r2SCAN gives the Mn-Ru-Rh-Ga compound MnRuRhGa in R3m a DOS within ~0.4 eV of E_F of 0.507 states/eV per atom and a max. atomic spin moment m_s of 3.618 μB. LDA predicts that RhPdNi2Ge2 in P4mm (remark: doubtful: it includes the strain energy of another functional's geometry) has a ΔH_f of -0.49 eV per atom. r2SCAN+D3(BJ) gives C8H6N2O2Se4 in P-1 (pressurized to 1.5 GPa) a hole effective mass m_h* harmonically averaged over directions of 0.337 m0. BEEF-vdW predicts that manganese nickel germanide (Mn2NiGe) in P4/mmm has an orbital part of the moment on the most strongly magnetic element of 0.015 μB. PBEsol gives LiCoC2O6 in R-3 (remark: doubtful) an electron band mass of 3.00 m0. GW (G0W0@HSE06) predicts that Mg3Al3Si2TaO14 in P321 has a calculated bandgap energy of 7.54 eV. r2SCAN+D3(BJ) predicts that β-GaS in P63/mmc (pressurized to 1 GPa) has a mean atomic volume of 20.8 Å³/atom. In the lab, GaS (P63/mmc) at ambient pressure shows a volume of 21.57 Å³/atom (diffraction). LDA predicts that ZrSi5N8 in I-4 has a mean atomic volume of 10.3 Å³/atom.